{"formula": "amorphous ternary oxide containing indium and zinc in a mole ratio of 1 to 5", "case": "O atom (bonded to 1 In and 3 Zn; 3.21 Å from the defect) at interstitial H (charge -1; as a hydroxyl; nearest metals Zn at 2.5 Å, Zn at 2.5 Å, Zn at 2.5 Å, Zn at 2.6 Å and Zn at 3.1 Å)", "xc": "r²SCAN", "remark": "such values missed their lab check; a learned potential made the glass; it may ionize in a larger cell; metals trap two of the electrons, and in HSE06 such forms are almost never as stable as charge +1", "oxygen-17 quadrupolar coupling C_Q [MHz]": 2.37, "quadrupole asymmetry parameter η": 0.49}
{"formula": "gaseous MnH(CO)", "case": "name: carbonylhydridomanganese", "xc": "r2SCAN-D4//ωB97X-D3(BJ)", "remark": "not checked against measurements; this method's vertical and adiabatic electronic energies are in an impossible order, so at least one is poor", "vertical electron affinity (VEA) [eV]": 0.74, "adiabatic electron affinity (EA_a) [eV]": 0.65}
{"formula": "(0001) surface of β-Si3N4 bearing 6.0 NH2 and 6.0 NH per square nanometer", "case": "band of the umbrella of CH3 bonded to N (2 modes per cell) at the reacting site before the step N-Hf(NH2)(NEtMe)2* + NH3 → N-Hf(NH2)2(NEtMe)* + HNEtMe (earlier: Hf(NEtMe)4 binds at N-H and loses NEtMe as HNEtMe, then NH3 replaces the grafted group's NEtMe with NH2, releasing HNEtMe), cell covering 1.5 square nanometres", "xc": "GGA-PBEsol", "remark": "not checked against measurements", "integrated IR absorption intensity per cell, polarised along the surface normal [km/mol]": 0.0}
{"formula": "diamond cubic Si", "case": "germanium–sulfur defect pair (Ge(Si)–S(Si)), charge +1, spin 1/2, about C3v symmetry, nucleus: Si with 4 Si at 2.35 to 2.36 Å, 3.87 Å from the atom with the most spin, mean of 6 alike", "xc": "PBEsol on HSE06 geometries", "remark": "the isotropic part lacks core polarization", "isotropic ²⁹Si hyperfine parameter A_iso [MHz]": -4.43, "anisotropic part b of the silicon-29 hyperfine interaction (where A∥ = a + 2b) [MHz]": -0.51}
{"formula": "ZrC", "sg": "Fm-3m", "xc": "GGA-PBEsol", "unit-cell parameter a [angstrom]": 4.671, "observed": "a = 4.696 Å (polycrystal, 97.3% dense, XRD with Si internal standard)"}
{"formula": "reaction NH* + O* → OH* + N* on Si/Ti-terminated C54-TiSi2(131) (axes a < b < c)", "xc": "rev-vdW-DF2", "remark": "this method missed its lab check", "E_act vs. separately adsorbed reactants [eV]": 1.95}
{"formula": "dissociation of adsorbed CHCHCHCC into adsorbed CCHCHCC and H on Ir(100)", "xc": "harmonic transition-state theory on optB88-vdW//rev-vdW-DF2", "remark": "the same calculation in rev-vdW-DF2 missed its lab check on barriers", "log10 k_f(200 °C) in s⁻¹": 3.4, "log10 k_f(300 °C) in s⁻¹": 5.3, "log10 k_f(400 °C) in s⁻¹": 6.7, "log10 k_b (s⁻¹ per site, unit coverages) at 300 °C": 6.3}
{"formula": "gas-phase dissociative electron attachment e⁻ + LaEt2(OH) → LaEt2 + OH⁻", "xc": "ωB97M-V//ωB97X-D3(BJ)", "remark": "not checked against measurements", "thermodynamic threshold (T = 0 K) [eV]": 3.77}
{"formula": "periclase (MgO)", "case": "rhodium replacing magnesium, charge +2, spin 1/2, about D4h symmetry, nucleus: Rh with 6 O at 1.99 to 2.04 Å, part of the defect and with the most spin", "xc": "DD-PBE0 on HSE06 geometries", "remark": "transition-metal guests' couplings missed their lab check; the orbital term is left out, and may be large", "¹⁰³Rh isotropic hyperfine coupling constant A_iso [MHz]": 49.8, "anisotropic ¹⁰³Rh hyperfine constant b (A∥ = a + 2b) [MHz]": 26.2}
{"formula": "the reaction Ru(cyclo[CCHCHCHCHCH])* → Ru* + cyclo[CCHCHCHCHCH]* on Al/Ru-terminated RuAl(110)", "xc": "rev-vdW-DF2", "remark": "this method puts whole depositions too far uphill; an adsorbate's ring lies on the surface, and has nearly left its metal", "reaction energy at infinite separation of the adsorbed species [eV]": 0.99}
{"formula": "Ge(100)-(2×1), with one H on each dimer atom", "case": "recoil ejection of Ge from the surface, kick along the outward normal to the Ge atom, which has 4 Ge-Ge bonds to the surface and lies 2.72 Å below the highest atom, 1.28 nm² cell at 0 K, one trajectory after a recoil of 10.96 eV", "xc": "r2SCAN molecular dynamics", "net upward shift of the germanium atom 268.82 fs into the trajectory [angstrom]": 6.52}
{"formula": "RhCl3 adsorbed on Rh(111) with a precoverage of 7.0 CH3 nm⁻²", "case": "1.01 nm² of surface per periodic cell", "xc": "r2SCAN+rVV10//rev-vdW-DF2", "remark": "the same calculation in rev-vdW-DF2 missed its lab check on clean surfaces; the slab's lower magnetic state isn't used", "adsorption energy (negative values indicate binding) [eV]": -3.86}
{"formula": "amorphous-phase Hf2Si2O5N2", "case": "reaction Hf-O + NH3 → Hf-NH2 + H-O of one molecule with one Hf-O bond, for cleavage of one typical 2.33 Å bond between the attacked Hf center with 5 O and 2 N ligands and a leaving O shared by 1 Si and 2 Hf at 87 and 108 degrees to that bond", "xc": "transition-state theory on r2SCAN+rVV10", "remark": "not checked against measurements; a learned potential made the glass; other bonds change too; includes the molecule's move from another atom, where it may react more easily; the attacked bond doesn't fully break; no tunnelling or back reaction", "log₁₀ A (pre-exponential factor A in s⁻¹, with zero-point correction, 25 °C)": 15.3, "log₁₀ A (pre-exponential factor A in s⁻¹, with zero-point correction, 400 °C)": 14.1, "log₁₀ A (pre-exponential factor A in s⁻¹, with zero-point correction, 900 °C)": 13.7}
{"formula": "cubic BN", "case": "carbon–vacancy defect pair (C(N)–V(N)), charge -1, spin 1/2, about Cs symmetry, nucleus: C with 4 B at 1.56 to 1.59 Å, part of the defect, 3.86 Å from the atom with the most spin", "xc": "HSE", "¹³C Fermi contact term a [MHz]": -3.32, "anisotropic ¹³C HFC A_aniso (A∥ = A_iso + 2A_aniso) [MHz]": 0.66, "site spin magnetisation (Voronoi-cell integration) [electrons]": -0.001}
{"formula": "vacancy-compensated Nd-doped Pca2₁ ZrO2, Nd on 6.25% of cation sites and vacancies on 1.56% of O sites", "case": "in-plane lattice fixed to the polar phase's (001) plane at 0% biaxial strain, most stable orientation of this phase, one Zr30Nd2O63 special quasirandom structure", "xc": "r2SCAN+rVV10", "V per cation [Å^3]": 34.47, "mean biaxial stress (tension positive) [GPa]": 0.0}
{"formula": "InGaZnO4 with an amorphous structure", "case": "In atom (bonded to 6 O; 3.56 Å from the defect) at an O vacancy with one H 2.3 Å away (charge +1; as H on metal; the missing O was bonded to 1 In, 1 Ga and 2 Zn; the metals nearest to the vacant site are Ga at 2.0 Å, Zn at 2.2 Å, Zn at 2.4 Å, In at 3.0 Å and Ga at 3.1 Å)", "xc": "r²SCAN", "remark": "not checked against measurements; a learned potential made the glass; without the cell's charged background, about 0.2 eV higher per unit of positive charge; with the core hole its sign may differ", "initial-state In 1s binding energy relative to the average for indium in the defect-free film [eV]": -0.15, "initial-state ΔBE(In 1s) vs. the same atom without the defect [eV]": -0.09}
{"formula": "ordered Mg0.5Zn0.5Se", "sg": "P-4m2", "case": "iridium replacing magnesium, ordered alloy", "xc": "r2SCAN+rVV10", "Ir–Se nearest-neighbour bond length for charge -1 [angstrom]": 2.47, "Ir off-site displacement, q = -1 [angstrom]": 0.41}
{"formula": "product complex of the gas-phase ligand exchange Ti(N(CH3)2)2Cl2 + SiH2Cl2 → Ti(N(CH3)2)Cl3 + SiH2ClN(CH3)2", "case": "2S+1 = 1", "xc": "ωB97M-V//ωB97X-D3(BJ)", "remark": "not checked against measurements", "H_rel (298 K, separated reactants as zero) [kJ mol⁻¹]": -60.1}
{"formula": "F-43m BAs with [C_As] = 2.3×10²¹ cm⁻³ (6.25% of As sites)", "case": "regularly spaced neutral dopants, constrained to the pristine r2SCAN cell, no SO coupling", "xc": "TASK on r2SCAN geometries", "remark": "the same calculation in HSE06 missed its lab check", "optical effective mass of the valence-band holes [m0]": 0.351, "ħω_p [eV]": 3.00}
{"formula": "amorphous HfO2 with a surface fluorine density of 6.7 nm⁻²", "case": "surface Hf atom (bonded to 4 O and 2 F, and to F of the adsorbate; 3.3 Å below the adsorbate-free surface's top heavy atom) beside intact adsorbed MoF6, adsorption density 0.84 nm⁻²", "xc": "r2SCAN ΔSCF on r2SCAN+rVV10 geometries", "remark": "its lab check passed, but had no case like this; one small patch, and a learned potential made the glass; the surface is metastable, as it has a lower form; its calibration, in a metal, may not carry over; a bond of the surface opens; less sure for a transition metal in a compound", "Hf 4f7/2 core ionization energy (relative to the vacuum level of the surface with no adsorbate, calibrated using one experimental peak) [eV]": 22.70}
{"formula": "4H-SiC", "sg": "P63mc", "case": "palladium replacing silicon, 4H polytype, charge -2, spin 1, on the hexagonal site of Si, about C3v symmetry, nucleus: Si with 4 C at 1.81 to 1.91 Å, 3.1 Å from the atom with the most spin, mean of 3 alike", "xc": "PBEsol on HSE06 geometries", "remark": "the ground state is unsure", "site spin magnetisation (Voronoi-cell integration) [electrons]": 0.007}
{"formula": "Ni3Si", "sg": "Pm-3m", "case": "Ga migration by the vacancy mechanism, on Ni's site, paired with a vacancy of Ni", "xc": "RPBE on r2SCAN geometries", "remark": "the same calculation in r2SCAN missed its lab check; an upper bound", "E_a for diffusion at constant c_v [eV]": 0.68}
{"formula": "hexagonal La2O3", "sg": "P-3m1", "case": "Ge on La's site next to Y on La's site, charge 0, spin 1/2, about Cs symmetry, nucleus: La with 7 O at 2.38 to 2.78 Å, 3.93 Å from the atom with the most spin, mean of 2 alike", "xc": "r2SCAN on HSE06 geometries", "remark": "this charge is never the stable one; the isotropic part lacks core polarization", "A_iso(¹³⁹La) [MHz]": 7.74, "lanthanum-139 axial hyperfine parameter b (with A∥ = a + 2b) [MHz]": 1.22}
{"formula": "I atom transfer from adsorbed SiClI to the Si-terminated Mo5Si3(110) surface, leaving SiCl*", "xc": "rev-vdW-DF2", "remark": "not checked against measurements", "reaction energy at infinite separation of the adsorbed species [eV]": -0.63}